DFT results

Within PBE, the point defect Cd_{Al} in Al2AsP in P-4m2 (1 of 16 replaced) is found to have a lattice constant a of 3.988 Å, a lattice constant c of 5.642 Å, a mean distance from the doped site to its 4 nearest neighbours of 2.587 Å and a change in volume per atom of 1.287 %.
HfTiSO in P3m1 was studied in PBEsol, where its lattice constant a equals 3.090 Å and its lattice constant c equals 6.279 Å.
Within PBE, SiGe in Imm2 is found to have a lattice constant a of 3.965 Å, a lattice constant b of 6.860 Å and a lattice constant c of 6.871 Å.
Within PBE, As substituting for Si in MnP-type IrSi in Pnma (1 in 16) is found to have a lattice constant a of 5.551 Å, a lattice constant b of 3.370 Å, a lattice constant c of 6.245 Å, a mean distance from the doped site to its 8 nearest neighbours of 2.626 Å and a change in volume per atom of 1.336 %.
Within LDA, the point defect S_{N} (next to 3 Al and 3 Sc) in ScInAlN3 in P3m1 (1 of 12 replaced) is found to have a lattice constant a of 3.136 Å, a lattice constant c of 7.694 Å, a mean distance from the doped site to its 6 nearest neighbours of 2.343 Å and a change in volume per atom of 4.877 %.
Li2BaSi in Pmmn was studied in PBE, where its lattice constant a equals 4.667 Å, its lattice constant b equals 6.679 Å, its lattice constant c equals 6.391 Å, its density equals 2.989 g/cm³, its mean distance to the nearest neighbour equals 2.870 Å and its shortest distance between two atoms equals 2.674 Å. In experiments on it, a = 6.74, b = 4.682, c = 6.265 Å (295 K, X-ray diffraction, on the paper's own axes) and the density is 2.99 g/cm³ (X-ray density).
LiScTe2 in R3m was studied in PBEsol, where its lattice constant a equals 4.593 Å, its lattice constant c equals 21.38 Å, its density equals 3.917 g/cm³, its mean distance to the nearest neighbour equals 2.707 Å and its mean distance from Te to its 4 nearest neighbours equals 2.776 Å.
Within rVV10, SnGeBr2I2 in P2/m is found to have a lattice constant a of 6.636 Å, a lattice constant b of 4.290 Å, a lattice constant c of 7.470 Å, a density of 4.725 g/cm³, a mean distance to the nearest neighbour of 2.976 Å and a β of the conventional cell of 91.35 °.
Within PBEsol, the point defect Ti_{In} in chalcopyrite copper indium diselenide in I-42d (x_Ti = 25%) is found to have a lattice constant a of 5.719 Å, a lattice constant c of 11.52 Å, a mean distance from the doped site to its 4 nearest neighbours of 2.469 Å and a change in volume per atom of -2.136 %.
Within r2SCAN, Li2PdH2 in Fmmm is found to have a lattice constant a of 4.357 Å, a lattice constant b of 4.362 Å, a lattice constant c of 10.24 Å, a density of 4.174 g/cm³, a mean distance to the nearest neighbour of 1.789 Å and a mean distance from Li to its nearest neighbour of 1.966 Å.
In substituting for Hg (next to 4 Te) in Cd2Hg2SeTe3 in R3m (1 in 8) was studied in r2SCAN, where its lattice constant a equals 4.605 Å, its lattice constant c equals 44.61 Å, its mean distance from the doped site to its 4 nearest neighbours equals 2.840 Å and its change in volume per atom equals 0.849 %.
Within r2SCAN, the point defect Ga_{Al} in RuPtAl2 in Fm-3m (x_Ga = 6.25%) is found to have a lattice constant a of 6.011 Å, a mean distance from the doped site to its 8 nearest neighbours of 2.610 Å and a change in volume per atom of 0.211 %.
Within PBEsol, CaHgBi in F-43m is found to have a lattice constant a of 7.146 Å.
Within PBE, the point defect N_{C} (site 1 of 2) in 4H-silicon carbide (25% N doping, -1.5% biaxial strain in the (0001) plane) is found to have a lattice constant a of 3.047 Å, a lattice constant c of 10.11 Å, a mean distance from the doped site to its 4 nearest neighbours of 1.895 Å and a change in volume per atom of -0.771 %.
Within PBEsol, MgAl2S2Se2 in I41md is found to have a lattice constant a of 7.372 Å and a lattice constant c of 10.48 Å.
CaPbTi2O6 in I-42m was studied in PBE, where its lattice constant a equals 5.503 Å, its lattice constant c equals 7.932 Å, its density equals 6.070 g/cm³, its mean distance to the nearest neighbour equals 2.093 Å and its mean distance from Ti to its 6 nearest neighbours equals 1.980 Å.